DFT results

| Crystal | Space group | Case | observed | Theory | Remark | Result |
|---|---|---|---|---|---|---|
| BiSbSe3 | R3m | R3m ordered phase, 50% dissimilar pairs | - | PW91 | doubtful: it includes the strain energy of another functional's geometry | formation energy -0.31 eV per atom |
| Zr4S5Se3 | - | sheet, +1.6% biaxial strain in its plane | - | DFT (r2SCAN) | - | hole mass (harmonic mean over directions) 0.245 m_e |
| ordered PbZr0.5Ti0.5O3 | Pmm2 | - | - | DFT (r2SCAN) | - | longest distance from O to its first shell of neighbours 2.118 Å |
| NbO8TiW2 | Pmmm | - | - | SCAN | - | density of states within about 0.4 eV of the Fermi level 0.439 states/eV per atom |
| HfPd2Se2Te4 | P3m1 | -0.8% equibiaxial strain in (0001) | - | PBE+D3(BJ) | - | calculated band gap 0.00 eV |
| titanium arsenide | Fm-3m | - | - | DFT-LDA | - | density of states within about 0.2 eV of the Fermi level 0.709 states/eV per atom; mean Fermi velocity 4.691 10⁵ m/s; energy relative to the P63/mmc structure 101.5 meV/atom |
| ordered Sc0.5In0.5N | C2/m | -0.8% [001] uniaxial strain | - | DFT (PBE) | - | longest distance from Sc to its first shell of neighbours 2.312 Å; mean transverse strain 0.198 % |
| manganese selenide | P63/mmc | +3.6% equibiaxial strain in (11-20) | unstrained MnSe (P63mc): volume 24.70 Å³/atom (diffraction) | DFT (PBEsol) | not the ground state | volume 18.2 Å³ per atom |
| TiHf2SiO8 | Pm | - | - | MS2 | - | calculated band gap 2.38 eV |
| Ta3W4 | C2/m | - | - | PW91 | - | density of states within about 0.2 eV of the Fermi level 0.532 states/eV per atom |
| AlGaInP3 | Cm | - | - | DFT (PBEsol) | doubtful | mean electron effective mass 0.35 electron masses |
| ordered PtS0.5Se1.5 | - | nanosheet | - | DFT (PBEsol) | doubtful | electron affinity 4.25 eV |